With HSE06 hybrid DFT, we obtain for Cu2CdSiS3Te (No. 8) a V/N of 21.5 Å^3/atom.
Calculations on Ag3VS3Te (No. 160) with DFT (PBEsol) yield a V/N of 26.0 Å^3/atom.
With PET-OMat-S+D3(BJ) (machine-learned potential), we obtain for C12H6Se6 (No. 15) (at a pressure of 4 GPa) a V/N of 12.1 Å^3/atom. In the lab, C12H6Se6 (C2/c) at ambient pressure shows a volume of 16.01 Å³/atom (295 K, diffraction).
With PET-MAD-S 1.6 (machine-learned potential), we obtain for In3Ga3PSb5 (No. 6) a V/N of 30.3 Å^3/atom.
With r2SCAN meta-GGA, we obtain for Pb5Sn2Se7 (No. 71) (Immm configuration, 43% heteroatomic pairs) a V/N of 28.9 Å^3/atom.
With PET-OMAD-S (machine-learned potential), we obtain for Ta2NbW2Mo4 (No. 12) a V/N of 16.1 Å^3/atom.
With MACE-MPA-0 (machine-learned potential), we obtain for YNiMn (No. 51) (remark: doubtful: it relaxed to a cell whose proportions differ from the given one's by over 8%) a V/N of 17.8 Å^3/atom.
With DFT-LDA, we obtain for Cr2Ga2SeS5 (Cm) (spins alternating (001) planes) a V/N of 18.5 Å^3/atom.
With r2SCAN meta-GGA, we obtain for W6NiGa (Pm-3) a V/N of 15.0 Å^3/atom.
Calculations on trirutile CuTa2O6 (uniaxial [110] strain of -1.5%) with DFT (PBEsol) yield a V/N of 11.3 Å^3/atom.
Calculations on Cu2Ni3Sn2 (No. 12) (at a pressure of 6 GPa) with vdW-DF2 yield a V/N of 16.9 Å^3/atom.
Calculations on FeCoMn (No. 62) (uniaxial [010] strain of +2%) with MEAM (force field) yield a V/N of 11.7 Å^3/atom.
With r2SCAN meta-GGA, we obtain for LiLu2NbO6 (No. 14) a V/N of 11.6 Å^3/atom.
Calculations on Si (C2/m) (+2.4% biaxial strain in the (010) plane) with PET-MAD-S 1.6 (machine-learned potential) yield a V/N of 21.8 Å^3/atom. In the lab, unstrained Si (Fd-3m) shows a volume of 20.02 Å³/atom (diffraction).
With HSE06 hybrid DFT, we obtain for CrPt2Cu (No. 123) a V/N of 14.0 Å^3/atom.
With r2SCAN meta-GGA, we obtain for CuAgGeS3 (Cm) (-0.75% biaxial strain in the (001) plane) a V/N of 20.2 Å^3/atom.